DFT results

tetragonal BaSrScGaSnO3 [P4/nmm, No. 129] by r2SCAN => net magnetic moment μ 0.00 μB/atom
rhombohedral Cs2TiW3O12 [R3m, No. 160] by HSE06 => calculated band gap 3.87 eV [experiment: CsTi0.5W1.5O6 (alloy, Fd-3m): band gap 3.5 eV (diffuse reflectance)]
monoclinic La2Te3O12 [C2/c, No. 15] by r2SCAN => calculated minimum direct band gap 2.84 eV
Sr2La4Al6O16(O2) [Pm] by r2SCAN => atomic volume 11.2 Å^3/atom